{"formula": "lithium hydroselenide (LiHSe)", "sg": "Cc, No. 9", "xc": "optB88-vdW", "E_form [eV/atom]": -0.75}
{"formula": "1T-titanium(IV) telluride", "sg": "P-3m1, No. 164", "case": "-0.5% uniaxial strain along [11-20]", "xc": "vdW-DF2", "average volume per atom [Å3/atom]": 31.3, "lab value": "unstrained TiTe2 (P-3m1): volume 26.76 Å³/atom (diffraction)"}
{"formula": "thallium antimony ditelluride (TlSbTe2)", "sg": "R-3m, No. 166", "case": "at 4.5 GPa", "xc": "SCAN", "calculated band gap [eV]": 0.00}
{"formula": "Ba2AgAuIn", "sg": "Pmmm, No. 47", "xc": "r2SCAN", "N(E) within ~0.4 eV of EF [states/eV per atom]": 0.578}
{"formula": "Sn4Pb2S3Te3", "sg": "Pm, No. 6", "xc": "HSE06", "calculated band gap [eV]": 0.28}
{"formula": "Sr3Al2Sn4", "sg": "C2/m", "xc": "r2SCAN", "average volume per atom [Å3/atom]": 29.7}
{"formula": "Y4OTe5", "sg": "C2/m", "xc": "HISS", "remark": "doubtful: it relaxed to a cell whose proportions differ from the given one's by over 8%", "calculated min. direct gap [eV]": 1.120, "hole conductivity effective mass (directional harmonic mean) [m₀]": 0.409}
{"formula": "Sb2Se2Te", "sg": "R-3m", "case": "+2% uniaxial strain along [11-20]", "xc": "LDA", "calculated min. direct gap [eV]": 0.366}
{"formula": "PtSn4", "sg": "Ccce, No. 68", "case": "+1% uniaxial strain along [100]", "xc": "HSE06", "N(E) within ~0.2 eV of EF [states/eV per atom]": 0.235, "energy difference ΔE with respect to the unstrained lattice [meV atom⁻¹]": 0.890, "stress along the uniaxial loading direction (positive for tension) [GPa]": 1.266}
{"formula": "Bi3GaS3Te3", "sg": "Pm, No. 6", "xc": "r²SCAN+rVV10", "volumetric mass density [g/cc]": 6.549, "⟨dNN⟩ [angstrom]": 2.677, "a-axis length [angstrom]": 7.129, "b [angstrom]": 4.118, "lattice parameter c [angstrom]": 10.63, "β (conventional cell) [°]": 107.2}
{"formula": "V3Co2Pt", "sg": "P4/mmm, No. 123", "xc": "HSE06", "average volume per atom [Å3/atom]": 12.1}
{"formula": "antimony(III) sulfide (Sb2S3)", "case": "sheet, -0.8% uniaxial strain along a shortest lattice vector", "xc": "PBEsol", "ionisation energy [eV]": 5.35}